First-principles data

When FeCo4Ni2 (space group R3m, No. 160) (-1.5% (0001) biaxial strain) is calculated with DFT-PBEsol, the lattice parameter a is 2.413 angstrom, the lattice parameter c is 42.66 angstrom, the density is 9.467 g/cc, the average nearest-neighbor distance is 2.413 angstrom, the shortest Ni–neighbor distance in the first coordination shell is 2.413 angstrom and the distance from nickel to the furthest atom in its first coordination sphere is 2.466 angstrom.
When rock-salt YS is calculated with DFT (r2SCAN), the lattice parameter a is 5.525 angstrom, the density is 4.764 g/cc and the average nearest-neighbor distance is 2.763 angstrom. When YS (Fm-3m) is measured, a = 5.489 Å (powder X-ray diffraction) and the density is 4.92 g/cm³ (cubic).
When Ca3GeO5 (space group P-43m, No. 215) is calculated with hybrid DFT (HSE06), the lattice parameter a is 5.065 angstrom, the density is 3.486 g/cc, the average nearest-neighbor distance is 2.042 angstrom, the shortest O–neighbor distance in the first coordination shell is 1.740 angstrom and the distance from oxygen to the furthest atom in its first coordination sphere is 2.647 angstrom. Experiment gives Ca3GeO5 (triclinic, P-1) a density of 3.55 g/cm³.
We ran DFT (r2SCAN) on Bi2Si3O9 (space group P6_3/m, No. 176) (uniaxial strain ∥ [1-100]: -1.2%) and found that its lattice parameter a is 6.775 angstrom, its lattice parameter c is 9.569 angstrom, its density is 5.607 g/cc, its average nearest-neighbor distance is 1.695 angstrom, its shortest Si–neighbor distance in the first coordination shell is 1.612 angstrom and its distance from silicon to the furthest atom in its first coordination sphere is 1.649 angstrom.